PBEsol predicts that Pb₂SnTiO₆ [P4/mmm, no. 123] (under 12 GPa pressure) has a V/N of 12 A^3/atom.
GFN1-xTB (tight binding) predicts that ordered In₀.₅Al₀.₅P [P3m1, no. 156] has a V/N of 24 A^3/atom.
PET-MAD-S 1.6 (machine-learned potential) predicts that SrYIr4C4 [F222] (at 4 GPa) has a V/N of 14 A^3/atom.
PBEsol predicts that TiV₂NbO₈ [Cmm2, no. 35] (-3% uniaxial deformation along [001]) has a V/N of 10 A^3/atom.
PBE gives FeNiB [Amm2, no. 38] (+1.5% uniaxial deformation along [001]) a V/N of 9 A^3/atom.
PBE gives SrCoGa [Pbcm, no. 57] a V/N of 21 A^3/atom.
LDA predicts that Sr₃ZrHfTiO₉ [Amm2, no. 38] (under 12 GPa pressure) has a V/N of 12 A^3/atom.
r2SCAN gives NaFeSn₂O₆ [C2/c, no. 15] ((001) biaxial strain, ε = +1.6%) (remark: not the ground state) a V/N of 14 A^3/atom.
PET-MAD-S 1.6+D3(BJ) (machine-learned potential) predicts that HfSi₂N₄ [Imma, no. 74] has a V/N of 10 A^3/atom.
Measurements on unstrained ZnSiO3 (C2/c) find a volume of 11.05 Å³/atom (diffraction). SevenNet-0 (machine-learned potential) gives ZnSiO₃ [Ibam, no. 72] (-1% uniaxial deformation along [010]) a V/N of 14 A^3/atom.
In the lab, unstrained CdGa2Te4 (I-4) shows a volume of 31.32 Å³/atom (diffraction). r2SCAN+D3(BJ) gives defect chalcopyrite CdGa₂Te₄ ((001) biaxial strain, ε = +1.2%) a V/N of 32 A^3/atom.
PET-OMat-S (machine-learned potential) predicts that PdNiGe₂ [Pmn2₁, no. 31] ((001) biaxial strain, ε = +1.5%) has a V/N of 15 A^3/atom.
PET-OMat-S (machine-learned potential) gives In₄Sb₃N [P4̄3m, no. 215] a V/N of 30 A^3/atom.
LDA predicts that Mo2Al3 [I4/mmm] has a V/N of 15 A^3/atom.
PBE predicts that YSc2AlN4 [I4/mmm] (-2.4% uniaxial strain along [001]) has a V/N of 12 A^3/atom.
PW91 gives LiMg2Ag [Fm-3m] (+0.75% uniaxial strain along [111]) a V/N of 19 A^3/atom.
In the lab, TiO2 (P42/mnm) shows a volume of 10.41 Å³/atom (diffraction). MACE-MPA-0+D3(BJ) (machine-learned potential) predicts that TiO2(B) [C2/m] has a V/N of 12 A^3/atom.
In experiments on CaMoO3 (Pnma) at ambient pressure, the volume is 11.84 Å³/atom (diffraction). WC predicts that CaMoO₃ [Pm3̄m, no. 221] (under 20 GPa pressure) has a V/N of 11 A^3/atom.
PET-OMat-S (machine-learned potential) gives LiFeHf2O6 [Pmm2] (at 8 GPa) a V/N of 12 A^3/atom.
PBE+U predicts that CdZnCrO₄ [P4₃22, no. 95] has a V/N of 12 A^3/atom.
When unstrained TiAl2 (Cmmm) is measured, the volume is 16.09 Å³/atom (diffraction). PBE predicts that TiAl₂ [Cmmm, no. 65] (+0.75% uniaxial deformation along [001]) has a V/N of 16 A^3/atom.
When HgO (Imm2) is measured, the volume is 16.13 Å³/atom (diffraction). r2SCAN+D3(BJ)-ATM gives HgO [P3221] a V/N of 16 A^3/atom.
In the lab, unstrained TiSi2 (Fddd) shows a volume of 14.14 Å³/atom (diffraction). r2SCAN predicts that C54 TiSi₂ ((001) biaxial strain, ε = +3%) has a V/N of 15 A^3/atom.
LDA predicts that SrMgO₂ [R3̄m, no. 166] has a V/N of 13 A^3/atom.